{"formula": "GaS (gallium monosulfide)", "sg": "Pnnm, orthorhombic", "case": "(0 0 1)-oriented surface, slab thickness = 10.9 Å", "xc": "HISS", "calculated band gap [eV]": 2.40, "lab value": "bulk GaS (layered hexagonal, P63/mmc): band gap = 2.52 eV (photoconductivity spectroscopy)"}
{"formula": "PtCoGe", "sg": "P3m1, trigonal", "case": "(11-20)-oriented surface, slab thickness = 6.1 Å", "xc": "HSE12s", "calculated band gap [eV]": 0.00}
{"formula": "Pt4ZnAl3", "sg": "I4/mmm, tetragonal", "xc": "HSE06", "calculated band gap [eV]": 0.00}
{"formula": "MgLaZn2In", "sg": "I-4m2", "case": "(100) surface, 8.8 Å film", "xc": "r²SCAN", "calculated band gap [eV]": 0.00}
{"formula": "Ba6Mg5Ag", "sg": "Cmmm, orthorhombic", "case": "(0 1 0)-oriented surface, slab thickness = 9.0 Å", "xc": "r²SCAN+SOC", "calculated band gap [eV]": 0.00}
{"formula": "RuIr2NiAl4", "sg": "P4mm, tetragonal", "xc": "r²SCAN", "calculated band gap [eV]": 0.00}
{"formula": "AgAuSn8", "sg": "C222, orthorhombic", "xc": "SCAN", "calculated band gap [eV]": 0.00}
{"formula": "VMo2", "sg": "C2/m, monoclinic", "case": "(0 0 1)-oriented surface, slab thickness = 8.7 Å", "xc": "PBEsol+DMFT", "calculated band gap [eV]": 0.00}
{"formula": "9R elemental lithium", "case": "(0001)-oriented surface, slab thickness = 5.0 Å", "xc": "TASK", "calculated band gap [eV]": 0.00, "lab value": "bulk Li (R-3m): band gap = 0 eV (a metal, no gap)"}
{"formula": "MgLaAgSi2", "sg": "I-4m2", "case": "(100) surface, 4.2 Å film", "xc": "PBEsol", "calculated band gap [eV]": 0.00}
{"formula": "CaAl2O4", "sg": "P21/m", "case": "(010) surface, 5.7 Å film", "xc": "r²SCAN", "calculated band gap [eV]": 4.37}
{"formula": "Ag2Zn2Sn", "sg": "P4/mbm, tetragonal", "case": "(1 0 0)-oriented surface, slab thickness = 11.8 Å", "xc": "r²SCAN", "calculated band gap [eV]": 0.00}
{"formula": "CrNi5", "sg": "P-62m", "case": "(10-10) surface, 3.7 Å film", "xc": "HISS", "calculated band gap [eV]": 0.00}
{"formula": "MgPb3S3Se", "sg": "Cm, monoclinic", "case": "(0 1 0)-oriented surface, slab thickness = 10.2 Å", "xc": "LDA", "calculated band gap [eV]": 0.64}
{"formula": "LuPd2Au2", "sg": "C2/m, monoclinic", "xc": "HISS", "calculated band gap [eV]": 0.00}
{"formula": "In3GaAl2AsP5", "sg": "Cm, monoclinic", "xc": "evGW0@r²SCAN", "calculated band gap [eV]": 2.23}
{"formula": "Pt2Se3S", "sg": "P-3m1, trigonal", "xc": "HSE06+D3(BJ)", "remark": "doubtful", "calculated band gap [eV]": 0.34}
{"formula": "Li4BaAs2", "sg": "R-3m, rhombohedral", "case": "(11-20)-oriented surface, slab thickness = 11.1 Å", "xc": "HSE06", "calculated band gap [eV]": 1.46}
{"formula": "SrLa2", "case": "film with its surfaces parallel to the (110) planes, thickness t ≈ 8 Å", "xc": "HSE06", "calculated band gap [eV]": 0.00}
{"formula": "CaMg3", "sg": "P6_3/mmc, hexagonal", "case": "(0001)-oriented surface, slab thickness = 10.6 Å", "xc": "PBEsol", "calculated band gap [eV]": 0.00}
{"formula": "Ti2Ag3", "sg": "P4/nmm, tetragonal", "xc": "HSE06", "calculated band gap [eV]": 0.00}
{"formula": "MoRu3Al2", "sg": "P4/mmm, tetragonal", "case": "(1 1 0)-oriented surface, slab thickness = 4.2 Å", "xc": "HSE06", "calculated band gap [eV]": 0.00}
{"formula": "Ag2TeI6", "sg": "P-31m, trigonal", "case": "freestanding sheet, number of layers: 4", "xc": "HSE06+D3", "calculated band gap [eV]": 2.19}
{"formula": "LiBeN", "sg": "P2_1/c, monoclinic", "case": "(0 0 1)-oriented surface, slab thickness = 11.8 Å", "xc": "HSE06", "calculated band gap [eV]": 2.65}